Calculated properties

[PET-OMat-S (machine-learned potential)] Al4AsSb3 in Cmmm, at p = 6 GPa: volume per atom = 20 Å^3/atom
[PBE] Al6Fe6Tm in Immm: volume per atom = 14 Å^3/atom
[PET-OMat-S (machine-learned potential)] MnTaGe4 in C2/m, uniaxial strain ∥ [010]: +1.2%: volume per atom = 15 Å^3/atom
[SevenNet-l3i5 (machine-learned potential)] Zr2Au3In3 in Amm2: volume per atom = 21 Å^3/atom
[PBE+D3(BJ)] AlLiTe2 in Amm2: volume per atom = 25 Å^3/atom
[LDA] HfZrAlN3 in P3m1: volume per atom = 10 Å^3/atom
[PBE] fcc Ir in Fm-3m: volume per atom = 14 Å^3/atom; vs experimental value: volume = 14.15 Å³/atom (diffraction)
[PBEsol] ZrTiSi2 in Pmn21, -3% uniaxial strain along [001]: volume per atom = 16 Å^3/atom
[PET-OMat-S+D3(BJ) (machine-learned potential)] SnHfS4 in P-3m1, (0001) biaxial strain, ε = -1.2%: volume per atom = 22 Å^3/atom
[PW91] B2 AuMg, at p = 10 GPa: volume per atom = 16 Å^3/atom; vs experimental value: AuMg (Pm-3m) at ambient pressure: volume = 17.48 Å³/atom (diffraction)
[LDA] Ge4SSeTe2 in Pm: volume per atom = 24 Å^3/atom
[PBE] Pb2Mo in P6222: volume per atom = 23 Å^3/atom
[PBEsol] CoFe2V in P4/mmm, uniaxial strain ∥ [100]: +0.75% (remark: doubtful): volume per atom = 11 Å^3/atom
[PET-OMat-S (machine-learned potential)] HfTi3Si4 in Pmc21: volume per atom = 16 Å^3/atom
[MACE-MPA-0 (machine-learned potential)] filled skutterudite Fe4LaSb12, (111) biaxial strain, ε = +0.75%: volume per atom = 23 Å^3/atom
[LDA] SnGe in I-4m2: volume per atom = 23 Å^3/atom
[LDA] Ni4Al2BiSb in Pm: volume per atom = 14 Å^3/atom
[rev-vdW-DF2] Ni2Pt in I4/mmm: volume per atom = 12 Å^3/atom
[PET-OMAD-S (machine-learned potential)] Sn7Si in P3m1, (10-10) biaxial strain, ε = -0.75%: volume per atom = 32 Å^3/atom
[PBE] SmCo2Si in Pnma: volume per atom = 16 Å^3/atom
[PBE] ZB GaAs, (110) biaxial strain, ε = -1.2%: volume per atom = 23 Å^3/atom; vs experimental value: unstrained GaAs (F-43m): volume = 22.59 Å³/atom (diffraction)
[PBE] Ni3Co3FeMn in P4mm: volume per atom = 11 Å^3/atom
[MACE-MPA-0 (machine-learned potential)] HfAl2BaO6 in P21/m: volume per atom = 14 Å^3/atom
[MACE-MPA-0 (machine-learned potential)] B2 RhAl: volume per atom = 14 Å^3/atom
[MACE-MPA-0 (machine-learned potential)] Si2GeSn in R3m: volume per atom = 24 Å^3/atom
[PBE] TaNbN2 in P3m1: volume per atom = 13 Å^3/atom
[LDA] SnSiS2F2 in Pmn21: volume per atom = 19 Å^3/atom
[EAM (force field)] W2TaAg in Cmm2: volume per atom = 17 Å^3/atom
[PBE+D3] SrSbP in P4/nmm, (001) biaxial strain, ε = +1.6%: volume per atom = 30 Å^3/atom
[PBE] Ti3B2Si in P63/mmc, (0001) biaxial strain, ε = -0.8%: volume per atom = 13 Å^3/atom
[PBE] HfZrSn2O6 in P4/mmm: volume per atom = 14 Å^3/atom
[Stillinger-Weber (force field)] ZnHgSe2 in P3m1, P3m1-ordered, unlike-pair fraction 12%: volume per atom = 25 Å^3/atom